Computed values

compound	symmetry	theory	remark	result	experimental value
MgRhIr2	Imm2	r²SCAN	-	energy of formation -0.29 eV per atom	-
sodium fluoborate	I$\bar{4}$2m	r²SCAN	-	hydrostatic piezoelectric coefficient 0.0 pC/N; largest piezoelectric shear coefficient 8.9 pC/N; largest coupling of a shear thickness vibration 4.0 %	-
La2CdS4	I-42d	r2SCAN+rVV10	-	lowest optical vibration at Γ -22 cm⁻¹; highest vibration at Γ, with the longitudinal shift 322 cm⁻¹	-
Ni$_3$MnO$_4$	R$\bar{3}$m	PET-OMat	-	rise of pressure for each kelvin at fixed volume and 300 K by a learned potential 5.67 MPa/K	-
AlB$_2$P$_3$O$_{12}$	C2	r²SCAN	-	electronic permittivity 2.39; lowest optical vibration at Γ 68 cm⁻¹; highest vibration at Γ, with the longitudinal shift 1262 cm⁻¹	-
SnB$_2$O$_3$F$_2$	P31m	HSE	-	calculated band gap 5.80 eV	band gap 5.1 eV (powder, UV-vis reflectance)
cadmium(II) sulfide	Pm$\bar{3}$n	r²SCAN	-	density-of-states mass of the electrons 0.20 mₑ; electron mass in the lightest direction 0.21 mₑ; electron mass in the heaviest direction 0.21 mₑ; electrons' distance to the next band at their edge 2.06 eV; density-of-states mass of the holes 2.81 mₑ; hole mass in the lightest direction 0.78 mₑ	CdS (P63mc): hole mass 0.8 m_e (density-of-states); CdS (hexagonal, P63mc): electron mass 0.21 m_e
Eu$_3$MgSi$_2$O$_8$	C2/c	r2SCAN, Reuss's bound at 300 K	-	Reuss bulk modulus at 300 K by r2SCAN 104.5 GPa	-
RbCdIn$_7$	P4/mmm	r2SCAN+rVV10	-	width of the hyperbolic range of photon energy 0.00 eV; chroma C* 1; lightness L* 90; redness a* 0.00; yellowness b* 1; least plasma energy over polarisations 4.67 eV	-
Th$_7$P$_8$	Fm$\bar{3}$m	r2SCAN, from the optical spectrum	-	plasma energy of the free electrons 3.63 eV	-
Th2RuC2	I4/mmm	r²SCAN	-	volume 18.3 Å³ per atom	-
CrB-type vanadium monoboride	-	r2SCAN, for the best-conducting or the mean polarisation	-	energy of the lowest plasmon for the best-conducting or the mean polarisation 12.04 eV	-
NaAgAs$_2$S$_4$	P1	r²SCAN	-	net moment 0.00 μB per atom	-
LuRe$_2$Si$_2$	I4/mmm	r2SCAN, for the best-conducting or the mean polarisation	above a zero of ε1 at 1.47 eV that is too damped to count	energy of the lowest plasmon for the best-conducting or the mean polarisation 21.02 eV	-
AgSbI$_4$	Cmcm	HSE	-	calculated band gap 1.57 eV	-
Na$_6$SnSb	P$\bar{6}$m2	r2SCAN, from the Fermi surface	-	mean plasma frequency 2.19 eV	-